Measurements on GaMnO5Sr2 (Ima2) find an ordered moment of 3.16 μB (for Mn, neutron powder diffraction).
Task: estimate the DFT (r2SCAN) result for GaMnO5Sr2 [Ima2].
Answer: largest atom-resolved magnetic moment 3.15 μB, net magnetization 0.00 T and energy by which FM order is favored over the best competing order -52 meV per magnetic atom

Q: What does DFT (r2SCAN) give for N2PtSr2 [I4/mmm]?
A: The largest atom-resolved magnetic moment is 0.52 μB, the net magnetization is 0.00 T and the energy by which FM order is favored over the best competing order is -82 meV per magnetic atom.

Task: estimate the r²SCAN+U result for Cu28La3O48Zr [Fmm2] (remark: the magnetic order is undecided).
Answer: largest atom-resolved magnetic moment 0.86 μB, net magnetization 0.01 T and absolute value of the spin polarization at E_F 41 %

Task: estimate the DFT (r2SCAN) result for AlMn2Pd4Sn [P4/mmm] (remark: the magnetic order is undecided).
Answer: largest atom-resolved magnetic moment 4.25 μB, net magnetization 0.00 T, absolute value of the spin polarization at E_F 0.00 % and energy by which FM order is favored over the best competing order -4 meV per magnetic atom

Q: What does DFT (r2SCAN) give for HfO4W [P2/c]?
A: The largest atom-resolved magnetic moment is 0.76 μB, the net magnetization is 0.00 T and the energy by which FM order is favored over the best competing order is -30 meV per magnetic atom.

Q: What does DFT (r2SCAN) give for AlNi12Pt3 [P4/mmm]?
A: The largest atom-resolved magnetic moment is 0.92 μB, the net magnetization is 0.57 T, the absolute value of the spin polarization at E_F is 68 % and the energy by which FM order is favored over the best competing order is 7 meV per magnetic atom.

Q: What does DFT (r2SCAN) give for GaIrO4 [P21/c]?
A: The largest atom-resolved magnetic moment is 0.50 μB, the net magnetization is 0.00 T, the absolute value of the spin polarization at E_F is 0.00 % and the energy by which FM order is favored over the best competing order is -36 meV per magnetic atom.

Q: What does DFT (r2SCAN) give for Mn2Zr [R-3m]?
A: The largest atom-resolved magnetic moment is 3.20 μB, the net magnetization is 0.51 T and the absolute value of the spin polarization at E_F is 25 %.

Task: estimate the DFT (r2SCAN) result for CoHf5Sb2 [I4/mcm].
Answer: largest atom-resolved magnetic moment 1.35 μB, net magnetization 0.15 T, absolute value of the spin polarization at E_F 5 % and energy by which FM order is favored over the best competing order 4 meV per magnetic atom

Task: estimate the DFT (r2SCAN) result for Ca24Ru5MoO36 [P-3] (remark: the magnetic order is undecided).
Answer: largest atom-resolved magnetic moment 1.09 μB and net magnetization 0.00 T

Task: estimate the r²SCAN+U result for SnMo7(P2O7)8 [P-1].
Answer: largest atom-resolved magnetic moment 1.15 μB, net magnetization 0.16 T and energy by which FM order is favored over the best competing order 1 meV per magnetic atom

Q: What does DFT (r2SCAN) give for F5GeV [C2/c] (remark: the magnetic order is undecided)?
A: The largest atom-resolved magnetic moment is 1.51 μB, the net magnetization is 0.24 T and the energy by which FM order is favored over the best competing order is 0.0 meV per magnetic atom.